DFT results

## CaO$_3$Zn$_2$ [Immm]
DSH results
calculated smallest direct gap: 4.775 eV

## AsLi$_2$O$_4$Y [P2/m]
HSE06 results
calculated smallest direct gap: 3.223 eV
median energy of the optical transitions: 7.441 eV

## RbKNaSb [P63mc]
DSH+SOC results
calculated smallest direct gap: 1.123 eV

## NiAs-type MgTe [P6$_3$/mmc], +1% uniaxial strain along [1-100], other dimensions held
HLE17 results
calculated smallest direct gap: 2.407 eV
experiment: unstrained MgTe (F-43m): band gap = 3.67 eV (2 K)

## C$_{14}$H$_8$Se$_2$ [Pbca], at 4 GPa
LDA results
calculated smallest direct gap: 2.115 eV

## Cu$_3$S$_3$TaTe [R3m], +1% uniaxial strain along [1-100]
HSE06 results
calculated smallest direct gap: 3.146 eV
hole mass (harmonic mean over directions): 0.613 m_e
energy relative to the unstrained cell: 0.234 meV/atom
uniaxial stress, positive in tension: 0.471 GPa

## C$_{40}$H$_{42}$ [P-1]
DD-RSH-CAM results
calculated smallest direct gap: 3.283 eV
experiment: C40H42 (P-1): optical gap = 2.47 eV (film, optical absorption onset)

## Rb$_3$Se$_4$Ta [I-43m]
HSE06 results
calculated smallest direct gap: 2.994 eV
hole mass (harmonic mean over directions): 1.243 m_e

## CdHgZn2S4 [I-42m], +2% uniaxial strain along [001], other dimensions held
HSE06 results
calculated smallest direct gap: 1.949 eV
energy relative to the unstrained cell: 2.141 meV/atom
uniaxial stress, positive in tension: 1.721 GPa

## AsSe$_3$Tl$_3$ [R3m]
WC results
calculated smallest direct gap: 0.291 eV
experiment: band gap = 1.3 eV

## Ag$_5$As$_2$CuS$_8$ [C2], at 2 GPa
PBEsol results
calculated smallest direct gap: 0.169 eV

## SbCuTe2 [P21/m]
HSE06 results
calculated smallest direct gap: 0.606 eV